Simulation summary

Task: estimate the HSE06 result for monoclinic I1 Na3 O6 Rb2 (space group No. 12).
Answer: calculated band gap 4.05 eV

Task: estimate the r2SCAN result for orthorhombic Ca2 N5 P1 W1 (space group No. 26).
Answer: calculated band gap 1.23 eV

Experimentally, Ca1 Cu1 P1 (hexagonal, planar Cu-P sheets, P63/mmc) has an optical gap of 2.5 eV (film, optical transmission and reflection).
Q: What does r2SCAN give for hexagonal Ca1 Cu1 P1 (space group No. 194)?
A: The calculated band gap is 0.00 eV.

Task: estimate the r2SCAN result for hexagonal Cu3 K1 Pt2 (space group No. 191).
Answer: calculated band gap 0.00 eV

Q: What does HSE06 give for tetragonal Au2 Pb1 S2 (space group No. 92)?
A: The calculated band gap is 2.12 eV.

Task: estimate the HSE06 result for orthorhombic Y(CO₃)(OH)·H₂O (space group No. 36).
Answer: calculated band gap 7.02 eV

Q: What does HSE06 give for monoclinic Se6 Sr2 Ti1 Zr1 (space group No. 11)?
A: The calculated band gap is 0.48 eV.

Q: What does r2SCAN give for cubic Ni2 Sn1 Ta1 (space group No. 225)?
A: The calculated band gap is 0.00 eV.

Task: estimate the GW (G0W0@r2SCAN) result for Ba3P14 (space group C2) (start: r²SCAN).
Answer: calculated band gap 2.35 eV

Q: What does HSE06 give for trigonal I1 Mo1 Nb1 Te3 (space group No. 156)?
A: The calculated band gap is 0.67 eV.

Task: estimate the r2SCAN+rVV10 result for Ta3MoS2 (space group P4mm).
Answer: calculated band gap 0.00 eV

Q: What does r2SCAN give for tetragonal Bi1 Cu2 O8 Pd4 (space group No. 139)?
A: The calculated band gap is 0.00 eV.

Q: What does DD-RSH-CAM with spin-orbit coupling give for orthorhombic Ba2 Cd1 P2 (space group No. 36)?
A: The calculated band gap is 1.49 eV.

Task: estimate the r2SCAN+U+rVV10 result for WCl3 (space group C2/m).
Answer: calculated band gap 4.07 eV

Q: What does DD-r2SCANH give for rhombohedral lithium hexafluorophosphate (space group No. 148)?
A: The calculated band gap is 15.85 eV.

Task: estimate the HSE06 result for cubic Cl3 Hg1 Rb1 (space group No. 221).
Answer: calculated band gap 0.51 eV